## Ba3La3YSe8 (R-3m)
r2SCAN+rVV10 results
absorption of a small sphere in water (400 to 700 nm): 2.4 μm²/μm³
absorption of a small sphere in water (700 to 1350 nm): 15 μm²/μm³

## CsRb2Sn2F7 (C2/m)
r2SCAN results
electron mass (at 3° from c): 0.53 m_e
electron mass (along b): 0.93 m_e
electron mass (at 3° from the normal to the bc plane): 1.0 m_e

## In2Se3 (Imm2)
r2SCAN+rVV10 results
gap slope with pressure: 8.4 meV/GPa
calculated gap slope with log volume: -0.24 eV
calculated least direct gap slope with log volume: 0.00 eV
hydrostatic bulk modulus: 28.8 GPa
experimental value: In2Se3 (beta' (monoclinic, layered), C2/m): bulk modulus 41.7 GPa (powder, synchrotron XRD in diamond anvil cell)

## Hf3NbC2N2 (R-3m)
r2SCAN results
field gradient Vzz (N): -0.32 ×10²¹ V/m²
field gradient's asymmetry (N): 0.00
quadrupole coupling size (N): 0.159 MHz
highest NQR line (N): 0.119 MHz

## MgCrF5 (P21/c)
r2SCAN+U results
electron density of states mass: 6.8 m_e
effective density of conduction states at 300 K: 4.5e+20 per cm³
distance to the next conduction band of its spin: 0.00 eV
distance to the conduction bottom of the other spin: 1.28 eV
hole mass: 11 m_e
hole density of states mass: 6.6 m_e

## Pd4P (I41/a)
r2SCAN results
nearest neighbours (Pd–P): 2.33 Å

## Au5Zn4Bi (P4/mmm)
r2SCAN results
permittivity at 633 nm (ε1): -22
permittivity at 633 nm (ε2): 24

## CsAgCu2I4 (I222)
r2SCAN+rVV10 results
distance to the next valence band: 0.42 eV

## Ba3PbV4O14 (P-1)
r2SCAN results
r2SCAN gap without the coupling: 3.42 eV

## LaVON (P4/nmm)
r2SCAN results
states at the Fermi level: 0.39 per eV per atom

## CeFeSi (P4/nmm)
r2SCAN results
remark: metallic, and in good metals electrons carry most of the heat
bulk over shear modulus: 1.55
longitudinal sound speed: 4.04 km/s
transverse sound speed: 2.38 km/s
mean sound speed: 2.64 km/s
Debye temperature: 295 K
minimum lattice thermal conductivity: 0.69 W/(m K)

## CeCd2 (P6/mmm)
r2SCAN results
site moments (Ce): 1.23 μB